Calculated properties

Calculations on PrH2 in Fm-3m, cubic with MS2 yield a volume of 14.0 Å³ per atom. Experiment gives it a volume of 13.99 Å³/atom (diffraction).

With r²SCAN+D3, we obtain for RbOs2O6 β-pyrochlore a volume of 14.3 Å³ per atom. Experiment gives it a volume of 14.37 Å³/atom (300 K, diffraction).

Calculations on vacancy-ordered double perovskite Rb2TeBr6 in Fm-3m, cubic with DFT (PBEsol) yield a formation energy of -1.05 eV per atom.

Calculations on spinel ZnFe2O4 in Fd-3m with vdW-DF2 yield a formation energy of -1.53 eV per atom. Measurements on ZnFe2O4 (Fd-3m) find a formation enthalpy of -279.8 kcal/mol (298 K).

Calculations on jalpaite (Ag3CuS2) with HSE06 hybrid DFT yield a formation energy of -0.16 eV per atom.

With HSE06 hybrid DFT, we obtain for BaCrO4 in Pnma (remark: from a calculation that gave no moduli) an elastic constant C11 of 83.0 GPa, an elastic constant C12 of 39.6 GPa, an elastic constant C13 of 40.8 GPa, an elastic constant C33 of 97.8 GPa, an elastic constant C44 of -3.6 GPa and an elastic constant C66 of 12.7 GPa.

Calculations on K2SiO3 in P2_1/c, monoclinic with HSE06 hybrid DFT (remark: it relaxed far from the starting structure) yield a lattice constant a of 6.270 Å, a lattice constant b of 13.203 Å, a lattice constant c of 15.790 Å and a cell angle β of 108.09 degrees.

Calculations on zhangpeishanite (BaClF) with r²SCAN+D4 yield a lattice constant a of 4.391 Å and a lattice constant c of 7.221 Å. Experimentally, it has a = 4.394 Å.

Calculations on LaSbS2Br2 in P2_1/c, monoclinic with optB88-vdW yield a lattice constant a of 8.813 Å, a lattice constant b of 9.269 Å, a lattice constant c of 17.256 Å and a cell angle β of 104.48 degrees.

Calculations on pyrite-type OsSe2 with r²SCANh yield a theoretical band gap of 0.60 eV.

With PBE+D3, we obtain for BaEu2ZnO5 in Pnma a lattice constant a of 12.514 Å, a lattice constant b of 5.778 Å and a lattice constant c of 7.212 Å. Experiment gives it a = 12.536, b = 5.791, c = 7.179 Å (diffraction, on the paper's own axes).

With MS2, we obtain for Cs2TeI6 in Fm-3m, cubic a volume of 46.5 Å³ per atom.

With HSE06+D3, we obtain for rock-salt EuS in Fm-3m, cubic (remark: of the electrons alone, at long wavelengths) a refractive index of 2.67 and a birefringence of 0.000. Experimentally, it has a refractive index of 2.43 (at 589 nm).

Calculations on GdB6 in Pm-3m with BLYP yield a lattice constant a of 4.141 Å. Measurements on it find a = 4.112 Å (CaB6 type).

Calculations on Tl4PbTe3 in I4/mcm, tetragonal with r²SCANh yield a theoretical least direct gap of 0.75 eV. As measured, it has a band gap of 0.19 eV (tetragonal, single crystal, ellipsometry / UV-vis diffuse reflectance).

Calculations on blue vitriol (CuSO4·5H2O) with r²SCAN+D3 yield a net magnetic moment of 0.05 μB per atom.